monoclinic HfSiO4 (hafnium silicate) (P2)
functional: DFT-PBE
calculated E_gap: 4.7 eV
measured: HfSiO4 (amorphous): band gap = 6.0 eV

In4Se3S (Pm)
functional: DFT (LDA)
calculated E_gap: 0.3 eV

cubic SrTiO3 (Pm-3m), +4.5% biaxial strain in the (001) plane
functional: GW (G0W0 from PBE)
calculated E_gap: 3.0 eV
measured: unstrained SrTiO3 (Pm-3m): band gap = 3.2 eV (298 K)

monoclinic ZrCl4 (zirconium tetrachloride) (P2/c), -1.2% biaxial strain in the (010) plane
functional: r²SCAN+rVV10
calculated E_gap: 4.0 eV

trigonal ordered CuIn0.5Al0.5O2 (P-3m1)
functional: GW (G0W0 from PBEsol)
calculated E_gap: 1.6 eV

anatase TiO2 (I41/amd), -2% biaxial strain in the (100) plane
functional: GFN1-xTB (tight binding)
calculated E_gap: 1.6 eV
measured: unstrained TiO2 (anatase, I41/amd): band gap = 3.2 eV

rhombohedral Al1 As4 B4 N1 (R3m), on the lattice of B4AlNP4
functional: DFT-HSE06
calculated E_gap: 1.3 eV

orthorhombic ordered VSi1.5Ge0.5 (Amm2), on the lattice of W2Si3Ge
functional: AM05
calculated E_gap: 0.0 eV

CsBr (Pm-3m), on the lattice of TlBr
functional: PBE0
calculated E_gap: 7.3 eV
measured: unstrained CsBr (CsCl type, Pm-3m): band gap = 7.3 eV (mostly low-temperature values)

hexagonal SiC (silicon carbide) (P-6m2), started as P-6m2
functional: DFT-HSE06
calculated E_gap: 2.4 eV
measured: SiC (6H, P63mc): band gap = 3.0 eV (UV-Vis-NIR transmission)

rhombohedral F3 Li1 Mn1 (R-3), -1.5% biaxial strain in the (11-20) plane, other dimensions held
functional: DFT-r2SCAN
calculated E_gap: 3.8 eV

monoclinic Li1 O3 Zn2 (C2/c)
functional: DFT-PBE
calculated E_gap: 0.0 eV

monoclinic BaTiO3 (barium titanate) (Pm), +1.5% biaxial strain in the (001) plane
functional: GW (G0W0 from PBE)
calculated E_gap: 3.2 eV
measured: unstrained BaTiO3 (P4mm): band gap = 3.1 eV (powder, diffuse reflectance)

tetragonal Cu1 Si4 Ti2 Zn1 (P-4m2), on the lattice of Hf2CuZnSi4
functional: DFT-PBEsol
calculated E_gap: 0.0 eV

tetragonal C2 In2 Sr3 Zr3 (P-4m2)
functional: DFT-r2SCAN
calculated E_gap: 0.0 eV

tetragonal Al2 La1 N7 Sc4 (I4mm)
functional: DFT-PBE
calculated E_gap: 0.0 eV